Simulation summary

Formula, Symmetry, Case, Method, Remark, Result, lab value
HfB2, P-3m1, "La substituting for Hf, 1 in 18", PET-MAD-S 1.6 (machine-learned potential), -, ΔE_sub 4.19 eV, -
LaNb2O8Sc, "I-4, #82", "neutral Cu interstitial defect, 24-atom supercell", DFT (PBE), -, maximum host-atom displacement 0.185 Å, -
MgSiO3, C2/m, "(100) surface, 10.4 Å film", DFT (PBE), -, average nearest-neighbor distance ⟨dNN⟩ 1.785 Å; separation of the film's two opposite outermost atomic planes 9.286 Å; shortest nearest-neighbor distance 1.629 Å, -
ordered Zr0.5Ti0.5N(010) surface, "Pmmn, #59", 8.9-Å-thick slab, DFT (PBEsol), -, DOS within ~0.2 eV of EF 0.429 states/eV per atom, -
ordered In0.5Ga0.5N, "P3m1, #156", "neutral In on the Ga site, supercell size: 36 atoms, reference: pure elements", DFT (PBEsol), -, energy of formation 0.90 eV, -
CoMn(11-20) surface, "P-6m2, #187", 7.3-Å-thick slab, DFT (PBEsol), doubtful, work function Φ 4.53 eV, -
ordered MgSn0.5Si0.5P2, "I-4, #82", -, GLLB-SC, -, harmonic average of the effective mass of holes over crystal directions 0.413 m₀, -
MgInAlO4, R3m, "(11-20) surface, 6.6 Å film", PBE+D3(BJ), -, CBM depth below vacuum 3.96 eV, -
Na4TiP2O9, Cmme, "Cd substituting for Na (site 1 of 3), 1 in 8", DFT-LDA, -, net spin magnetic moment per cell 0.906 μ_B; largest atomic spin magnetic moment 0.408 μ_B, -
CsNiCl3 (caesium nickel chloride), "P6_3/mmc, #194", -, hybrid DFT (HSE06), doubtful, calculated largest spacing between adjacent energy levels near the Fermi level 4.115 eV, "optical gap = 3.51 eV (powder, diffuse reflectance)"
CaC2-type LuC2, I4/mmm, -, DFT-LDA, -, calculated energy band gap 0.00 eV, "band gap = 0 eV (a metal, no gap)"
ordered CdSe0.5Te0.5, "R3m, #160", "Sb atom occupying a Te lattice site, -1.2% biaxial strain in the (0001) plane (cubic {111}), 1 in 7 substituted", DFT-LDA, doubtful: it includes the strain energy of another functional's geometry, ΔE_sub 1.57 eV, -
HfMoCN, P3m1, "(11-20) surface, 8.9 Å film", SevenNet-l3i5 (machine-learned potential), -, surface energy γ 1.97 J/m², -
Al6CuNi2Pt, "P3m1, #156", -, r²SCAN+rVV10, -, DOS within ~0.4 eV of EF 0.209 states/eV per atom, -
C15 HfV2, "Fd-3m, #227", -, rSCAN, -, DOS within ~0.4 eV of EF 2.100 states/eV per atom, -
Br2Cl3Cs3IRb3(010) surface, "Cmm2, #35", 8.7-Å-thick slab, DFT (PBEsol), -, average nearest-neighbor distance ⟨dNN⟩ 3.464 Å; separation of the film's two opposite outermost atomic planes 5.999 Å; shortest nearest-neighbor distance 3.349 Å, -
Bi2O2Se, I4/mmm, "(101) surface, 11.1 Å film", PBE+D3, doubtful: it includes the strain energy of another functional's geometry, surface energy γ 0.60 J/m², -
γ-tritin tetranitride, -, "neutral Sn vacancy defect (6-fold site), 28-atom supercell", DFT (PBEsol), doubtful, net spin magnetic moment per cell 4.002 μ_B, -
rock-salt potassium fluoride(001) surface, -, 8.1-Å-thick slab, WC, doubtful: it includes the strain energy of another functional's geometry, surface energy γ 0.19 J/m², -
GeSb2Te4 (GST-124), "R3m, #160", -, r²SCAN+rVV10, -, calculated energy band gap 0.18 eV, -
2H-stannic sulfide, "P-3m1, #164", "atomically thin sheet, 1 monolayer", PBE+D3(BJ), -, E_vac − E_VBM 6.76 eV, SnS2 (P-3m1): ionisation energy = 6.54 eV
ZnI2, P42/nmc, -, SevenNet-0+D3(BJ) (machine-learned potential), -, mean atomic volume 35.5 Å³ per atom, -
Al5GaP6, "P31m, #157", -, GFN1-xTB (tight binding), -, mixing energy relative to GaP and AlP in the P63mc structure -26.65 meV per atom, -
ordered Sn0.1Ge0.7Si0.2, "Cm, #8", "As atom occupying a Ge lattice site (site 4 of 7), sublattice concentration 1/21", DFT (PBE), doubtful: it includes the strain energy of another functional's geometry, ΔE_sub 0.49 eV, -
La4MgOS6, "P6_3mc, #186", "neutral S vacancy defect (3-fold site), supercell size: 24 atoms, reference: pure elements", MACE-MPA-0 (machine-learned potential), -, energy of formation 3.68 eV, -
CMoV, "I-4m2, #119", -, PET-OMAD-S (machine-learned potential), -, compression modulus 195 GPa, -
GaP (gallium monophosphide), "P3m1, #156", "Hg atom occupying a Ga lattice site, sublattice concentration 1/18", SevenNet-0+D3(BJ) (machine-learned potential), -, ΔE_sub 1.37 eV, -
Ge2O6Ti(001) surface, "C2/c, #15", 10.5-Å-thick slab, PET-OMat-S (machine-learned potential), -, surface energy γ 1.15 J/m², -
Al2Ti, -, "(001)-oriented film, thickness of about 12 Å, with substitution of the outermost Al by Ge", DFT (PBEsol), -, average nearest-neighbor distance ⟨dNN⟩ 2.721 Å; thickness between the outermost atoms 10.26 Å; substituent–host nearest-neighbor distance in the film 2.794 Å, -
Ag2CsKTe4Ti, "Pma2, #28", -, DFT-LDA, doubtful, harmonic average of the effective mass of holes over crystal directions 0.421 m₀, -
Ga3AlP4, P3m1, "Si substituting for Ga (site 2 of 3), 8.33% Si", PW91, doubtful, net spin magnetic moment per cell 0.001 μ_B; largest atomic spin magnetic moment 0.000 μ_B, -
rutile germanium oxide(101) surface, -, 12.1-Å-thick slab, DFT (r2SCAN), -, CBM depth below vacuum 5.15 eV, -